Calculations on ZnCd3Te2Se2 [Amm2, No. 38] with DFT-r2SCAN yield a computed band gap of 0.90 eV. With PW91, we obtain for Cu2GaAlO4 [P-3m1] (+2.4% biaxial strain in the (0001) plane) a computed band gap of 1.25 eV. In the lab, unstrained CuAl0.5Ga0.5O2 (alloy, R-3m) shows a band gap of 2.84 eV (optical absorption). With WC, we obtain for BaSrTi2O6 [Fm-3m] a computed band gap of 1.82 eV. Experimentally, Ba0.5Sr0.5TiO3 (alloy, Pm-3m) has an optical gap of 3.2 eV (film, spin-coated at 8000 rpm on Si, annealed at 850 C, Tauc plot from reflectance). Calculations on HgCuS2 [P-6m2, No. 187] with r2SCAN+D3(BJ) yield a computed band gap of 0.00 eV. With DFT-HSE06, we obtain for VTaO5 [Pnma, No. 62] (-1.2% biaxial strain in the (001) plane) a computed band gap of 3.50 eV. Calculations on In2SeS [P-6m2] (+2% biaxial strain in the (0001) plane) with vdW-DF-C09 (remark: doubtful: the gap is so narrow that the bands may be crossed or inverted) yield a computed band gap of 0.10 eV. With DFT-PBEsol, we obtain for SnSi4C5 [I-4m2, No. 119] (+1.5% biaxial strain in the (100) plane) a computed band gap of 0.88 eV. Calculations on AlGaN2 [R-3m, No. 166] with DFT-PBEsol yield a computed band gap of 2.27 eV. Calculations on Zn5Mg3O8 [Pm, No. 6] (+2% uniaxial strain along [001]) with HSE06@PBE yield a computed band gap of 3.40 eV. Calculations on AlInPAs [Pmm2, No. 25] with DFT-PBEsol yield a computed band gap of 0.75 eV. With AM05, we obtain for BiGaFe3Mn3 [P-6m2, No. 187] (-2% uniaxial strain along [0001]) a computed band gap of 0.00 eV. With rSCAN, we obtain for PbCaHfSnO6 [F-43m] a computed band gap of 3.87 eV. Calculations on Na3As-type Na3Sb with PBE0@PBE yield a computed band gap of 1.61 eV. In experiments on Na3Sb (P63/mmc), the band gap is 1.1 eV (α). With DFT (LDA), we obtain for Hf2ZrTiN4 [C2/m] (+3% shear strain between [001] and [010]) a computed band gap of 0.00 eV. With PBE+D3(BJ), we obtain for VSnS2Se2 [P3m1] (+2% biaxial strain in the (0001) plane, other dimensions held) a computed band gap of 0.00 eV. Calculations on AlGaInP3 [P3m1, No. 156] with DFT-HSE06 yield a computed band gap of 2.03 eV. Calculations on PbTiO2S [P4/mmm] with DFT-PBE yield a computed band gap of 0.26 eV. With DFT-PBEsol, we obtain for TiPbO3 [P4mm, No. 99] (+3.6% biaxial strain in the (001) plane, other dimensions held) a computed band gap of 1.73 eV. Calculations on K4P3 [Cmcm] (on the lattice of K4As3) with PBE+D3(BJ) yield a computed band gap of 0.00 eV. With PBE+D3(BJ), we obtain for ε-InSe a computed band gap of 0.29 eV. When it is measured, the band gap is 1.31 eV (4 K, near-band-edge photoluminescence peak). Calculations on TaGaBa2O6 [Fm-3m, No. 225] with DFT-PBEsol yield a computed band gap of 3.94 eV. With DFT-PBE, we obtain for Bi2FeInO6 [R3] (remark: doubtful) a computed band gap of 0.88 eV. Calculations on cubic diamond (C) (+1% biaxial strain in the (001) plane) with GW (G0W0 from PBE) yield a computed band gap of 5.18 eV. In the lab, unstrained C (diamond, Fd-3m) shows a band gap of 5.5 eV (bulk). Calculations on Ga6PAs5 [P3m1, No. 156] with r2SCAN+D3(BJ) yield a computed band gap of 1.07 eV. With DFT-PBE, we obtain for TiCaN2 [P-6m2, No. 187] a computed band gap of 0.00 eV. With PBE+D3, we obtain for In4As3Sb [Amm2] a computed band gap of 0.00 eV. Calculations on Fe2MoHfSb2 [R3m, No. 160] (+1% biaxial strain in the (0001) plane) with DFT-PBEsol yield a computed band gap of 0.42 eV. With DFT (LDA), we obtain for Mo3ZrC2N2 [P-3m1, No. 164] (+3% biaxial strain in the (11-20) plane, other dimensions held) a computed band gap of 0.00 eV. Calculations on Nb3AsP2 [Cm, No. 8] (+2.25% biaxial strain in the (001) plane) with AM05 yield a computed band gap of 0.00 eV. Calculations on Cs2PdAgF6 [Fm-3m] with WC yield a computed band gap of 0.00 eV. Calculations on titanite (TiCaSiO5) [C2/c, No. 15] (+4.5% biaxial strain in the (100) plane) with DFT (LDA) yield a computed band gap of 2.75 eV. With DFT-PBEsol, we obtain for Zr2HfC3 [I4/mmm, No. 139] a computed band gap of 0.00 eV.